Simulation summary

1. β-brass (CuZn) [Pm3̄m, cubic]: HSE06+D3 elastic constant C33 153 GPa, elastic constant C44 114 GPa, elastic constant C66 114 GPa; vs measured: C44 82.4 GPa (experiment)